Calculated properties

Compound; Symmetry; System; Theory; Result; measured
Mg2TiNbO5N; P-1; -; HSE; calculated E_gap 4.28 eV; -
AgTiF6; P-1; -; r²SCAN; V/N 13.8 Å3/atom; volume = 14.10 Å³/atom (diffraction)
Ti3Mn2; I4/mmm; double counting: fixed, bands: r2scan, kelvin: 600; r2SCAN+DMFT at 600 K with a fixed double counting, paramagnetic; "charge gap of the paramagnetic DMFT solution 0.0 eV; DMFT mass enhancement 1.21; Sommerfeld coefficient γ per formula unit from DMFT 15.0 mJ/(mol K²); largest dynamically screened local magnetic moment along a single axis in the paramagnetic phase (DMFT) 0.20 μ_B; largest DMFT instantaneous on-site magnetic moment (z component) 1.75 μ_B"; -
Zr2O2Te; I4/mmm; -; r²SCAN; compression modulus 152 GPa; -
Sr3O2(SO4); P-1; -; r²SCAN; enthalpy of formation -2.60 eV per atom; -
BiOsO4; Cmcm; -; r²SCAN; V/N 13.2 Å3/atom; -
BaCo3(P2O7)2; P21/c; -; r2SCAN+U; magnetic moment 0.00 μB per atom; -
NbVO5; I-4; -; r²SCAN; enthalpy of formation -2.68 eV per atom; -
K3Hg(NO2)4(NO3); Pnma; -; HSE; calculated lowest direct bandgap 4.22 eV; -
RbTiTe2; R-3m; -; r2SCAN+rVV10; "crystal density 5.17 g/cc; ΔE vs. competing phases 41 meV atom⁻¹; E_coh 3.71 eV per atom; density of states at the Fermi energy 0.39 per eV per atom"; -
Mn3Pd; Pm-3n; -; r²SCAN; enthalpy of formation -0.25 eV per atom; -
triclinic BiNiO3; -; -; r2SCANh; "band gap calculated with the r2SCANh hybrid functional 1.36 eV; minimum direct gap minus fundamental gap from r2SCANh 0.27 eV"; band gap = 1.1 eV (triclinic distorted perovskite, powder, soft X-ray emission and absorption)
BiGa3O6; P63/mmc; -; r2SCAN+rVV10; magnetic moment 0.00 μB per atom; -
Ru3P4; I4122; -; r2SCAN+rVV10; "crystal density 7.08 g/cc; ΔE vs. competing phases 247 meV atom⁻¹; E_coh 5.31 eV per atom; density of states at the Fermi energy 0.55 per eV per atom"; -
MnNiGa; I4mm; -; r²SCAN; "elastic shear modulus 35 GPa; modulus of elasticity in tension 97 GPa"; -
Fe3CoB3; Pnma; -; r²SCAN; magnetic moment 1.00 μB per atom; -